Calculated properties

wurtzite GaN (P63mc), +3% biaxial strain in the (11-20) plane, other dimensions held | MACE-MPA-0+D3(BJ) (machine-learned potential) (remark: without LO-TO splitting) | top zone-centre optical mode 622 cm⁻¹ [experimental value: unstrained GaN (P63mc): highest zone-centre phonon 692 cm⁻¹ (300 K, inelastic x-ray scattering)]
InGa5As6 (P3m1) | GFN1-xTB (tight binding) | Voigt–Reuss–Hill shear modulus 26.42 GPa | VRH Young's modulus 68.98 GPa | c11 96.64 GPa | c12 43.03 GPa | c13 32.31 GPa | c33 124.1 GPa